DFT results

r2SCAN gives CuScS2 (I-42d) (+1.12% shear strain between [001] and [110]) a computed bandgap of 1.29 eV. When unstrained CuScS2 (P3m1) is measured, the band gap is 2.05 eV (powder, diffuse reflection spectroscopy).
PBEsol predicts that tetragonal PtNiSi2 (P4mm) has a N(E) within ~0.2 eV of EF of 0.262 states/eV per atom, an average electron speed at the Fermi level of 5.649 10⁵ m/s, a ħω_p (directional average) of 4.707 eV, a basal-plane Drude plasma energy ħω_p of 4.462 eV, a c-axis unscreened plasma energy of 5.163 eV and a ρ × λ (directional average) of 16.86 10⁻¹⁶ Ω m².
HSE06 predicts that LaZrBiO6 (P312) has a lowest ω_opt(Γ) (< 0 if imaginary) of 85.62 1/cm.
OFR2 gives tetragonal HfZrH4 (P4/mmm) an average volume per atom of 8.7 Å^3/atom.